First-principles data

Calculations on neutral V_O (next to 2 Zr) in PZT 50/50 in Pm, no. 6 (30-atom host supercell) with DFT-PBEsol yield a mean outward displacement of first-shell atoms from the defect site of 0.022 Å and a displacement d_max of the most displaced host atom of 0.164 Å.
In the lab, GaTi2 (P63/mmc) shows a formation enthalpy of -117 kJ/mol, or -0.404 eV per atom (give or take 0.015, by high-temperature direct synthesis calorimetry). With DFT (LDA), we obtain for GaTi2 in P63/mmc, no. 194 (remark: doubtful: it includes the strain energy of another functional's geometry) an enthalpy of formation of -0.47 eV per atom.
Calculations on O6Sr2TiZr in Fm-3m, no. 225 with rigid-ion Morse (force field) yield a Hill shear modulus of 91.77 GPa, an E_Hill of 233.9 GPa, a Poisson's ratio (Voigt–Reuss–Hill average) of 0.275, an aggregate compressional wave velocity VP of 7.550 km/s, an isotropic aggregate VS of 4.208 km/s and a Debye temperature from elastic constants of 591.0 K.
With DFT (LDA), we obtain for L12 Pt3V (111) (4.5 Å slab) (remark: doubtful: it includes the strain energy of another functional's geometry) a specific surface energy of 2.10 J m⁻².
With PET-OMat-S (machine-learned potential), we obtain for indium in Im-3m, no. 229 a c11 of 43.30 GPa, a c12 of 35.21 GPa and a c44 of -0.10 GPa.
Calculations on As2Ga3P (100) in I-4m2, no. 119 (8.0 Å slab) with r²SCAN+rVV10 yield an EA of 4.03 eV.
Calculations on PdPtTe2 (001) in C2/m, no. 12 (20.3 Å slab) with DFT-PBE yield a specific surface energy of 0.58 J m⁻².
Calculations on neutral V_Ge in GeN4Si2 in P21/m, no. 11 (pure-element reservoirs, 28-atom supercell) with DFT-PBE yield a ΔEf of 8.76 eV.
With DFT-HSE06, we obtain for a (110) film of SiS2 (about 14 Å thick) a calculated VBM–CBM gap of 3.54 eV.
With PBE+D3(BJ), we obtain for a neutral Ta interstitial in TaNb3Se8 in P3m1 (36-atom cell) a density of electronic states g(E) within roughly 0.4 eV on either side of the Fermi level of 0.501 states/eV per atom.
Calculations on AsNb2P (010) in Imm2, no. 44 (6.8 Å slab) with DFT-PBEsol yield a specific surface energy of 2.69 J m⁻².
Calculations on Sb_Sn in Ge2Si3Sn in P3m1, no. 156 (1 in every 4 substituted) with DFT-PBEsol yield an energy of substitution of 0.42 eV.
Calculations on LaO6RuSr2 in R-3, no. 148 with optB88-vdW yield a V/N of 15.0 A^3/atom.
With DFT-r2SCAN, we obtain for CdHgSSe (11-20) in P3m1, no. 156 (8.5 Å slab) an ionization energy of 6.03 eV.
Calculations on Be3MgO4 (010) in Cm, no. 8 (5.7 Å slab) with PBEsol+D3(BJ) yield an ionization energy of 6.15 eV.
Calculations on the (001) surface of Ta in Pm-3n (8.5 Å film) with PBE+rVV10L yield a density of electronic states g(E) within roughly 0.2 eV on either side of the Fermi level of 1.461 states/eV per atom.